Task: estimate the HSEsol result for orthorhombic ZrTi$_{2}$O (No. 65).
Answer: volume per atom 14 Å³ per atom

Task: estimate the GGA-PBEsol result for tetragonal InO (No. 139) (at p = 8 GPa).
Answer: volume per atom 17 Å³ per atom

Task: estimate the r²SCAN result for rhombohedral ordered Sn$_{0.6}$Si$_{0.3}$Ge$_{0.1}$ (No. 160) ([11-20] axis strained uniaxially by +1%).
Answer: volume per atom 29 Å³ per atom

Task: estimate the GGA-PBEsol result for NaLiCdTiO4 (I-4) (-1.5% biaxial strain in the (001) plane).
Answer: volume per atom 13 Å³ per atom

Q: What does GGA-PBEsol give for HfSnGe2O8 (Cm)?
A: The volume per atom is 12 Å³ per atom.

Q: What does rVV10 give for triclinic CuC$_{2}$N$_{2}$S$_{2}$ (No. 2) (remark: not the ground state)?
A: The volume per atom is 17 Å³ per atom.
Experimentally, it has a volume of 17.25 Å³/atom (300 K, diffraction).

Task: estimate the MACE-MPA-0 (machine-learned potential) result for tetragonal AlB$_{2}$N$_{3}$ (No. 119) (at p = 4.5 GPa).
Answer: volume per atom 7 Å³ per atom

Task: estimate the GGA-PBEsol result for triclinic NaAg$_{2}$BiBrCl$_{5}$ (No. 1).
Answer: volume per atom 26 Å³ per atom